Calculations on cubic Mo4AlSe8 (molybdenum aluminum selenide) in F-43m with DFT (LDA) yield a calculated band-gap energy of 0.00 eV.
With DFT (LDA), we obtain for orthorhombic YMoPt2 intermetallic in Amm2 a calculated band-gap energy of 0.00 eV.
With WC, we obtain for orthorhombic ordered ZrMo0.5W0.5Si4 in C222 a calculated band-gap energy of 0.00 eV.
Calculations on monoclinic ordered Hf0.5Ti0.5I4 in C2 with hybrid DFT (HSE06) yield a calculated band-gap energy of 1.86 eV.
With hybrid DFT (HSE06), we obtain for Sn3SiO8 in Cmmm a calculated band-gap energy of 2.84 eV.
Calculations on an ultrathin sheet of ordered NbSe0.5Te1.5 with PW91 yield a calculated band-gap energy of 0.00 eV.
Calculations on hexagonal ordered In0.5Ga0.5Se in P-6m2 with DFT (LDA) yield a calculated band-gap energy of 0.17 eV.
With DFT (PBEsol), we obtain for Hf3N2 in R3m (-0.8% biaxial strain in the (10-10) plane) a calculated band-gap energy of 0.00 eV.
With HSEsol, we obtain for trigonal Ge2TaSbTe5 in P3m1 a calculated band-gap energy of 0.00 eV.
With hybrid DFT (HSE06), we obtain for a sheet of GeSe (+0.75% uniaxial strain along a shortest lattice vector) a calculated band-gap energy of 1.27 eV.
With DFT (PBEsol), we obtain for cubic TcO2 (technetium oxide) in Fm-3m a calculated band-gap energy of 0.00 eV.
Calculations on AgIn in P-6m2 (+2.25% uniaxial strain along [11-20]) with DFT (PBE) yield a calculated band-gap energy of 0.00 eV.
With HSEsol, we obtain for LiFeS2O8 in C2/m (+1.5% biaxial strain in the (100) plane) a calculated band-gap energy of 3.03 eV.
Calculations on V2SeTe3 in P-3m1 (on the lattice of W2SeTe3) with DFT (PBE) yield a calculated band-gap energy of 0.00 eV.
Calculations on Ni4Cu3In7 in P3m1 (at 5 GPa) with DFT (PBE) (remark: doubtful) yield a calculated band-gap energy of 0.00 eV.
Calculations on cubic NiRhZnSi (nickel rhodium zinc silicide) in F-43m (under 6 GPa) with PBE+SOC yield a calculated band-gap energy of 0.00 eV.
With DFT (PBE), we obtain for orthorhombic CaMgF4 (calcium magnesium fluoride) in Cmcm a calculated band-gap energy of 5.79 eV.
With PBE+D3, we obtain for rhombohedral Pb3ZnS4 (lead zinc sulfide) in R-3m (under 0.5 GPa) a calculated band-gap energy of 0.18 eV.
Calculations on monoclinic Cd4SiS6 in Cc (applied [010]–[100] shear of +3.6%) with DFT (PBE) yield a calculated band-gap energy of 1.50 eV. Measurements on unstrained Cd4SiS6 (monoclinic, Cc) find a band gap of 2.75 eV.
With r²SCAN0, we obtain for hexagonal Rb5AgSe3 (rubidium silver selenide) in P-62m a calculated band-gap energy of 2.52 eV.
With HSEsol, we obtain for monoclinic Y3Sc2In3N8 (yttrium scandium indium nitride) in Pm a calculated band-gap energy of 2.25 eV.
Calculations on tetragonal ordered ZnS0.5Se0.5 in P-4m2 (ε_biax = +1% in the (001) plane) with HSE06@PBE yield a calculated band-gap energy of 2.49 eV.
Calculations on trigonal Al3NPAs in P3m1 (ε_biax = +1% in the (0001) plane) with PBEsol0 yield a calculated band-gap energy of 0.73 eV.
With DFT (PBEsol), we obtain for GaAl3O6 in R-3 (R-3 order with 50% unlike pairs) a calculated band-gap energy of 4.82 eV. In the lab, GaAl3O6 (alloy, R-3c) shows a band gap of 7.88 eV (film, XPS energy-loss onset).